Calculated properties

formula, space group, system, method, volume [Å³/atom], measured
Mg2Cd4ZnS7, R-3m, +2% biaxial strain in the (0001) plane, PET-OMAD-S (machine-learned potential), 18.9, -
In3Ga3AlSb7, R3m, -2% uniaxial strain along [0001], LAK, 33.3, -
ScBiFe₂O₆, "R3, no. 146", no spin, DFT-PBE, 10.8, -
Hf3Zr2N5, Immm, -1.5% uniaxial strain along [010], PET-OMAD-S (machine-learned potential), 11.4, -
gallium nitride (GaN), "P6₃/mmc, no. 194", -, DFT-PBE, 11.7, GaN (P63mc): volume 11.52 Å³/atom (diffraction)
GaAlSb2, Cm, +1.2% uniaxial strain along [100], PET-OMAD-S (machine-learned potential), 29.0, -
titanium dioxide-II, -, -, GFN1-xTB (tight binding), 9.2, "TiO2 (P42/mnm): volume 10.39 Å³/atom (300 K, diffraction)"
ordered W₀.₂₅Mo₀.₇₅S₂, "Cm, no. 8", -, r²SCAN+D3(BJ)-ATM, 18.1, -
Zr₂W₃Ti₃Si₈, "Pmm2, no. 25", +0.5% uniaxial strain along [001], DFT-PBE, 15.8, -
Ba₃Ti₂SnO₉, "P4/mmm, no. 123", at 4 GPa, DFT-PBE, 13.2, -
face-centered cubic lithium metal, -, -, DFT (LDA), 19.2, volume 21.35 Å³/atom (diffraction)
As₃N₅, "Imm2, no. 44", -1.2% biaxial strain in the (100) plane, DFT-r2SCAN, 11.1, -
platinum silicide (PtSi), "F4̄3m, no. 216", at 12 GPa, DFT-PBE, 18.7, PtSi (Pnma) at ambient pressure: volume 14.95 Å³/atom (diffraction)
cubic hafnia, "Fm3̄m, no. 225", -, DFT-PBEsol, 10.5, volume 11.15 Å³/atom (diffraction)
GeTi₃C₃Sn, "Pmmm, no. 47", -, DFT-PBEsol, 12.5, -
ordered Ba₀.₅Sr₀.₅ZrO₃, "P4/mmm, no. 123", +2.4% uniaxial strain along [001], DFT-PBEsol, 14.5, -